With PBEsol+D3(BJ), we obtain for the neutral P vacancy (VP) (next to 1 B) in GaAl6BP8 (No. 111) (pure-element reservoirs, 32-atom supercell) (remark: doubtful: it includes the strain energy of another functional's geometry) an energy of formation of 3.6 eV. Calculations on CsBa2 (No. 194) with GGA-PBEsol yield a theoretical band gap of 0.0 eV. With rev-vdW-DF2, we obtain for neutral S on the Se site (SSe) (site 2 of 3) in W2SSe3 (No. 156) (supercell of 24 atoms) a theoretical largest eigenvalue gap in the neighborhood of the Fermi level of 0.906 eV and a theoretical energy gap between occupied and unoccupied states of 0.906 eV. Calculations on a (100)-oriented surface of WCrSi4 (No. 12) (7.7 Å thick layer) with rev-vdW-DF2 (remark: doubtful) yield a density of states within about 0.2 eV of the Fermi energy of 0.644 states/eV per atom. With DFT-LDA, we obtain for a Zn substitutional on In (ZnIn) in Sc2InN3 (No. 164) (+3% equibiaxial strain in (0001) ∥ cubic {111}, replacing 1 in every 4) an a of 3.287 Å, a length of lattice vector c of 7.471 Å, a mean dopant-site bond length (CN = 6) of 2.304 Å and an atomic volume change ΔΩ/Ω0 of -1.274 %. Calculations on Al substituting for Si in Ni2Si (Pnma) (25% Al) with WC yield a density of states within about 0.4 eV of the Fermi energy of 0.439 states/eV per atom. With LAK, we obtain for a (11-20)-oriented surface of Pb3S2Se (No. 164) (4.2 Å thick layer) an electron affinity χ of 2.9 eV. With r2SCAN meta-GGA, we obtain for a (100)-oriented surface of alpha-cadmium(II) sulfate (9.8 Å thick layer) an E_vac − E_VBM of 7.9 eV. Calculations on a (010)-oriented surface of aluminium niobate (No. 60) (11.3 Å thick layer) with r2SCAN meta-GGA yield a specific surface energy of 1.2 J/m². Calculations on HfGeSi4N8 (No. 82) with GFN1-xTB (tight binding) yield a Voigt–Reuss–Hill shear modulus of 60.84 GPa, an E_VRH of 163.3 GPa, a maximum phonon frequency at Γ (simulation cell) of 854.9 cm⁻¹, a Poisson's ratio (Voigt–Reuss–Hill average) of 0.342, a polycrystalline longitudinal sound velocity of 7.126 km s⁻¹ and an isotropic aggregate VS of 3.493 km s⁻¹. Calculations on a (100)-oriented surface of PdNiGe2 (No. 31) (5.3 Å thick layer) with GGA-PBEsol yield a workfunction of 4.4 eV. Calculations on D022 TiAl3 (I4/mmm) with SevenNet-l3i5 (machine-learned potential) yield a volume per atom of 16 Å³/atom. Calculations on Ba2ZrTiO6 (No. 123) with PBE+U yield a volume per atom of 14 Å³/atom. Calculations on Cd3TeSSe (No. 8) with PBE+D3(BJ) yield an electron band mass of 0.07 mₑ. Calculations on a (010)-oriented surface of AlB3N2P2 (No. 8) (4.6 Å thick layer) with r2SCAN meta-GGA yield a theoretical band gap of 0.7 eV. Calculations on an Al substitutional on Si (AlSi) (site 2 of 3) in a sheet of Si3H (site fraction 1/24) with GGA-PBEsol yield a substitution energy E_sub of 1.1 eV. With optB88-vdW, we obtain for the neutral O vacancy (VO) (site 2 of 2) in BaSrHf2O6 (No. 65) (pure-element reservoirs, 30-atom supercell) (remark: doubtful: it includes the strain energy of another functional's geometry) an energy of formation of 7.4 eV. With rev-vdW-DF2, we obtain for a 2D sheet of ScGe2SbSe5 (No. 156) (1 ML) (remark: doubtful) an E_vac − E_VBM of 5.1 eV. With PET-OMAD-S (machine-learned potential), we obtain for ZnSiSb2 (No. 160) (remark: without LO-TO splitting) an ω_max(Γ) of 359 cm⁻¹. As measured, W2B (I4/mcm) has a = 5.564 Å (tetragonal). Calculations on tungsten hemiboride (No. 140) with r2SCAN meta-GGA yield an a of 5.563 Å and a length of lattice vector c of 4.756 Å. Calculations on In2GaAl2P5 (No. 160) with GGA-PBE yield a theoretical band gap of 1.2 eV. Calculations on neutral Ti on the Zr site (TiZr) in zirconium titanate (No. 119) (biaxial ε∥ = +1.6% on (001), 30 atoms/cell) with GGA-PBE yield a mean outward NN displacement Δr around the defect of -0.107 Å and a maximum change in position of a host atom of 0.127 Å. Calculations on the (11-20) surface of Hg2SSe (P3m1) (4.3 Å film) with GGA-PBE yield a theoretical minimum direct band gap of 1.459 eV. As measured, Sc2Si2O7 (C2/m) has a volume of 11.47 Å³/atom (diffraction). With DFT-LDA, we obtain for thortveitite (Sc2Si2O7) (C2/m) a volume per atom of 11 Å³/atom.